DFT results

Q: What does r2SCAN give for tetragonal ordered ScMg0.5Zn0.5 (space group P4/mmm, no. 123) (on the lattice of Sc2AgZn)?
A: The average nearest-neighbor distance ⟨d_NN⟩ is 2.882 Å and the avg. NN distance at the Mg site (8 neighbors) is 3.003 Å.

Task: estimate the MACE-MPA-0 (machine-learned potential) result for tetragonal ordered Rb0.5K1.5S (space group P-4m2, no. 115) (on the lattice of CsK3S2).
Answer: lowest zone-centre optic mode frequency (negative when imaginary) 46.82 cm-1

Q: What does PBEsol give for tetragonal LaLuCu2O2Se2 (space group P4mm, no. 99) (-1.6% uniaxial strain along [100])?
A: The average volume per atom is 16.3 Å³ per atom.

Q: What does r2SCAN give for tetragonal YNb2Ge2 (space group I4/mmm, no. 139)?
A: The mean density of states in a window of roughly ±0.2 eV centred on E_F is 0.280 states/eV per atom, the polarization-averaged intraband plasma energy is 3.992 eV, the free-carrier plasma energy in the ab plane is 4.594 eV, the product of resistivity and electron mean free path, averaged over directions is 20.61 10⁻¹⁶ Ω m², the resistivity–mean free path product in the basal plane is 16.58 10⁻¹⁶ Ω m² and the (ρλ)_c is 40.17 10⁻¹⁶ Ω m².

Q: What does r2SCAN give for tetragonal ordered Mg0.5Zn0.5O (space group P-4m2, no. 115) (-1% biaxial strain in the (001) plane)?
A: The average volume per atom is 11.8 Å³ per atom.

Q: What does PBEsol give for trigonal TiSi2S6 (space group P-31m, no. 162)?
A: The average volume per atom is 16.9 Å³ per atom.

Q: What does PBEsol give for KBrF2 (space group R-3m)?
A: The reciprocal of the direction-averaged inverse hole effective mass is 2.148 m0, the elastic modulus C11 is 24.10 GPa, the elastic modulus C12 is 12.26 GPa, the elastic modulus C13 is 15.84 GPa and the elastic modulus C33 is 33.31 GPa.

Q: What does r2SCAN give for tetragonal LaHgBiO (space group P4/nmm, no. 129)?
A: The crystallographic density D_x is 9.674 g/cc, the average nearest-neighbor distance ⟨d_NN⟩ is 2.729 Å, the a is 4.396 Å, the unit-cell edge length c is 10.03 Å and the avg. NN distance at the Bi site (4 neighbors) is 3.008 Å.

Task: estimate the r2SCAN result for tetragonal Ag9Au (space group P4/mmm, no. 123) (remark: doubtful).
Answer: mean density of states in a window of roughly ±0.2 eV centred on E_F 0.230 states/eV per atom

Q: What does HSE06 give for SrLa2ZrO6 (space group R3)?
A: The formation enthalpy is -3.47 eV atom⁻¹.

Task: estimate the PBEsol result for monoclinic CuSn2As3 (space group Cc, no. 9) (remark: without LO-TO splitting).
Answer: highest phonon wavenumber at q = 0 (without LO–TO splitting) 245 cm-1

Q: What does HSE06 give for VCoGe (space group P63/mmc) (-1.6% biaxial strain in the (0001) plane) (remark: doubtful: the average over energy may be far from the value at the Fermi level itself, and can even change the other way)?
A: The mean density of states in a window of roughly ±0.2 eV centred on E_F is 0.699 states/eV per atom.

Q: What does SevenNet-0 (machine-learned potential) give for tetragonal BSi2Sb (space group I-42d, no. 122)?
A: The average volume per atom is 19.2 Å³ per atom.

Q: What does PBEsol give for tetragonal GdVO4 (gadolinium orthovanadate) (space group P4/nbm, no. 125) (-1% uniaxial strain along [110])?
A: The a is 5.461 Å, the unit-cell edge length c is 4.750 Å, the crystallographic density D_x is 6.382 g/cc, the average nearest-neighbor distance ⟨d_NN⟩ is 1.837 Å, the min. Gd–1NN distance is 2.374 Å and the longest Gd bond length in the first coordination shell is 2.389 Å.
Measurements on unstrained GdVO4 (I41/amd) find a density of 5.47 g/cm³ (single crystal).

Task: estimate the PBEsol result for Al3As2P (space group P3m1).
Answer: formation enthalpy -0.48 eV atom⁻¹

Q: What does HSE12 give for monoclinic ordered AgInSe0.5S1.5 (space group C2, no. 5) (+1% biaxial strain in the (001) plane)?
A: The calculated energy band gap is 1.72 eV.

Q: What does HSEsol give for tetragonal SrNi2In2 (space group I4/mmm, no. 139)?
A: The calculated energy band gap is 0.00 eV.

Task: estimate the SevenNet-0 (machine-learned potential) result for trigonal Lu5YO9 (space group P31m, no. 157).
Answer: elastic modulus C44 77.10 GPa, VRH Poisson's ratio 0.390, aggregate compressional wave velocity V_P 4.717 km/s, shear sound speed (polycrystalline) 2.001 km/s and Debye temperature from elastic constants 287.2 K

Q: What does MACE-MPA-0 (machine-learned potential) give for hexagonal HfPtSi (space group P-62m, no. 189)?
A: The Hill shear modulus is 72.07 GPa, the VRH Young's modulus is 192.0 GPa, the relative energy vs. the F-43m polymorph is -18.96 meV atom⁻¹, the VRH Poisson's ratio is 0.332, the aggregate compressional wave velocity V_P is 4.576 km/s and the shear sound speed (polycrystalline) is 2.295 km/s.

Q: What does r2SCAN give for Rb2TiCl6 (space group R-3) (on the lattice of Rb2ZrCl6)?
A: The lowest zone-centre optic mode frequency (negative when imaginary) is 29.73 cm-1, the mean electronic dielectric constant ε_∞ is 2.933, the zero-frequency electronic refractive index (directional average) is 1.713 and the linear birefringence (e-ray index minus o-ray index) is 0.000.

Q: What does HSE12+SOC give for tetragonal Ir2PdAl3 (space group P4/mmm, no. 123) (on the lattice of Ir2PdGa3)?
A: The calculated energy band gap is 0.00 eV.

Task: estimate the r2SCAN+D3(BJ) result for rhombohedral SiSbTe3 (space group R-3, no. 148).
Answer: calculated energy band gap 0.74 eV
Measurements on SiSbTe3 (R-3) find a band gap of 0.6 eV (powder, optical absorption edge).

Q: What does PBEsol give for trigonal ordered Ba0.5Sr0.5CaOTe (space group P3m1, no. 156) (+2.4% biaxial strain in the (0001) plane) (remark: without LO-TO splitting)?
A: The highest phonon wavenumber at q = 0 (without LO–TO splitting) is 546 cm-1.

Q: What does LDA give for tetragonal CoNiAl2 (space group P4/mmm, no. 123)?
A: The formation enthalpy is -0.65 eV atom⁻¹.